Formula, Symmetry, System, experimental value, Method, Result
β-Sb2O3, -, -, "optical gap = 3.32 eV (taking the transition as direct, at an unstated temperature, by diffuse reflectance, on a powder)", rev-vdW-DF2, theoretical lowest direct bandgap 1.944 eV
CaZn2O3, Pmmn, -, -, r²SCAN, electron effective mass 0.31 m_0
VMoF6, R-3, -, -, HSE12s, maximum site-projected spin moment 2.630 μB
TaW2Rh, Fm-3m, -, -, PET-OMat-S (machine-learned potential), G_Hill 68.33 GPa; E_Hill 186.5 GPa; elastic constant C11 282.0 GPa; elastic constant C12 204.2 GPa; elastic constant C44 99.65 GPa; Poisson's ratio (Hill) 0.365
lead chromium tungsten oxide Pb2CrWO6, Fm-3m, -, -, CHGNet 0.3.0 (machine-learned potential), lowest Γ-point phonon frequency excluding acoustic modes (imaginary reported as negative) -114.1 cm⁻¹
mu-Nb6Fe7, R-3m, -, -, HSE, density of states within about 0.4 eV of the Fermi energy 0.594 states/eV per atom; spin polarization near the Fermi level 38.03 %; maximum site-projected spin moment 3.049 μB
calcium copper fluoride Ca2CuF8, C2/m, (010) in-plane biaxial strain of +2%, -, HSE, theoretical energy gap 1.05 eV
FeGa3, P42/mnm, -0.75% uniaxial strain along [100], "unstrained FeGa3 (P42/mnm): a = 6.265, c = 6.557 Å (powder X-ray diffraction with Si internal standard)", HSE, lattice parameter c 6.481 Å; ρ 7.135 g/cm³; mean distance to the closest neighbouring atom 2.348 Å; shortest Fe nearest-neighbour distance 2.324 Å; maximum distance from Fe to its first-shell neighbors 2.730 Å; average transverse strain 0.213 %